Task: estimate the DFT-HSE06 result for Pt2CuLi (No. 225).
Answer: volume 13.1 Å³ per atom

Task: estimate the r²SCAN+rVV10 result for Cu2MnSiS3Te (No. 8) (remark: not the ground state).
Answer: net magnetic moment 0.62 μB per atom

Q: What does DFT-PBEsol give for Al6AsSb5 (No. 156) (remark: without LO-TO splitting)?
A: The highest zone-center phonon frequency is 352 cm⁻¹.

Q: What does BEEF-vdW give for InSnF5 (Immm) (+0.75% biaxial strain in the (001) plane)?
A: The energy relative to the unstrained cell is 0.246 meV/atom and the mean in-plane stress, positive in tension is 0.565 GPa.

Task: estimate the DFT-HSE06 result for CaInAlCl2F4 (No. 5).
Answer: calculated band gap 4.72 eV

Q: What does DFT-PBEsol give for ordered Cd0.5Hg0.5Se (No. 123) (remark: doubtful)?
A: The energy of mixing from CdSe and HgSe in the Fm-3m structure is 2.594 meV/atom.

Task: estimate the DFT-r2SCAN result for Al3As2Sb (No. 44) (+1.5% biaxial strain parallel to (010)).
Answer: calculated band gap 1.45 eV

Q: What does DFT-PBEsol give for CsRb2Bi3Te2SSe3 (No. 8) (remark: doubtful)?
A: The static dielectric constant is 32.5.

Task: estimate the HSE06+D3(BJ) result for In2Al4Se3S3 (No. 8).
Answer: mean electron effective mass 0.48 electron masses

Q: What does HISS give for SrPdMnSiGe (C2)?
A: The net magnetic moment is 0.87 μB per atom.

Q: What does DFT-PBEsol give for Sb4Te4SeS3 (P1)?
A: The bulk modulus is 23 GPa.

Task: estimate the DFT-PBEsol result for MgNi2Al (No. 225).
Answer: density of states within about 0.2 eV of the Fermi level 0.580 states/eV per atom, mean Fermi velocity 5.662 10⁵ m/s, Drude plasma energy (mean over directions) 6.924 eV and resistivity times mean free path, ρλ (mean over directions) 6.961 10⁻¹⁶ Ω m²

Q: What does PET-OMat-S (machine-learned potential) give for T′-La2PdO4 (No. 139)?
A: The volume is 15.1 Å³ per atom.
As measured, it has a volume of 14.82 Å³/atom (diffraction).

Q: What does DFT (LDA) give for NaAg2BiCl6 (R3) (remark: doubtful)?
A: The hole mass (harmonic mean over directions) is 1.647 m_e.

Task: estimate the r²SCAN+D4 result for Cd5ZnSeS3Te2 (No. 8) (-2% biaxial strain parallel to (010)).
Answer: energy relative to the unstrained cell 5.113 meV/atom and mean in-plane stress, positive in tension -1.434 GPa

Task: estimate the MACE-MPA-0 (machine-learned potential) result for Na2PbHgCl6 (R3).
Answer: volume 28.2 Å³ per atom

Q: What does SCAN give for MgVPb (No. 129) (external pressure of 4 GPa)?
A: The density of states within about 0.2 eV of the Fermi level is 0.565 states/eV per atom.

Task: estimate the DFT-PBEsol result for L12 MnNi3 (-1% uniaxial strain parallel to [001]).
Answer: lowest optical phonon at the zone centre (negative if imaginary) 219.8 cm⁻¹

Q: What does DFT-r2SCAN give for ordered LiCl0.75Br0.25 (No. 221)?
A: The lowest optical phonon at the zone centre (negative if imaginary) is 100.1 cm⁻¹.

Q: What does DFT-r2SCAN give for Cd2Hg2SeS2Te (No. 6) (+2% uniaxial strain parallel to [010])?
A: The volume is 28.9 Å³ per atom.

Q: What does PET-OMat-S (machine-learned potential) give for CaCoRuGe2 (No. 119)?
A: The formation energy is -0.47 eV per atom.

Task: estimate the DFT-r2SCAN result for W5Nb3 (Pm).
Answer: density of states within about 0.2 eV of the Fermi level 0.752 states/eV per atom

Q: What does PET-MAD-S 1.6 (machine-learned potential) give for ZnLuGaSe2STe (No. 1)?
A: The volume is 27.1 Å³ per atom.

Task: estimate the HSEsol result for Sr2Pd3Ge (No. 166).
Answer: bulk modulus 88 GPa

Task: estimate the DFT-PBEsol result for BaHfN2 (P4/nmm).
Answer: calculated smallest direct gap 1.201 eV
In the lab, it shows a smallest direct gap of 2.18 eV (298 K, diffuse reflectance).

Task: estimate the PET-OMAD-S (machine-learned potential) result for Y3CuIn2Al3 (No. 189).
Answer: volume 21.1 Å³ per atom

Task: estimate the PBEsol+D3 result for KNa2Au3SbAs (No. 160).
Answer: volume 23.8 Å³ per atom

Task: estimate the DFT-PBEsol result for LiNbO3-type LiTaO3 (remark: doubtful).
Answer: lattice thermal conductivity along the c axis at 300 K 7.618 W/(m K)
Measurements on it find a thermal conductivity of 4.2 W/(m K) (single crystal).

Q: What does CHGNet 0.3.0 (machine-learned potential) give for In4AlPAs4 (Imm2) (at 3 GPa)?
A: The lowest optical phonon at the zone centre (negative if imaginary) is -27.00 cm⁻¹.

Q: What does DFT-r2SCAN give for ScCd2 (No. 191) (at the lattice parameters of YCd2)?
A: The resistivity times mean free path, ρλ (in the basal plane) is 13.47 10⁻¹⁶ Ω m² and the resistivity times mean free path, ρλ (along c) is 8.685 10⁻¹⁶ Ω m².

Q: What does DFT-HSE06 give for Al4PAs2Sb (Pmm2)?
A: The calculated band gap is 1.32 eV.

Task: estimate the DFT-PBEsol result for Y2Ni2Ga (No. 71).
Answer: density of states within about 0.2 eV of the Fermi level 0.713 states/eV per atom